First-principles data

B2 CoAl (Pm-3m, No. 221), neutral Co on the Al site (CoAl), 32-atom supercell
functional: PBE
remark: doubtful
net spin moment of the cell: 3.19 μB

Sb2S3 (Pnma, No. 62), 2D slab, 2-layer
functional: HSE06@PBE
ionization energy: 5.71 eV

stannite Cu2ZnSnSe4, substitutional Pt on the Cu site (PtCu), x_Pt = 12.5%
functional: PBE
calculated gap between filled and empty levels: 0.000 eV

La2CdSnO6 (P21/c), (001) surface, 6.0 Å film
functional: PBEsol
surface energy: 0.91 J/m2

WC (Immm, No. 71), substitutional Ge on the C site (GeC), (110)-oriented, in-plane biaxial strain of -1.5%, 1 of 16 sites doped
functional: r2SCAN
substitution energy: 3.78 eV

RhCo2 (P3m1, No. 156)
functional: PET-OMat-S (machine-learned potential)
energy of formation: 0.05 eV/atom

HfZr2Ti5N4 (Amm2)
functional: PBEsol
mean distance from Hf to its 3 nearest neighbours: 2.200 Å

cubic CdSe (F-43m, No. 216)
functional: SevenNet-l3i5 (machine-learned potential)
bulk modulus: 45 GPa
observed: CdSe (wurtzite, P63mc): bulk modulus = 53 GPa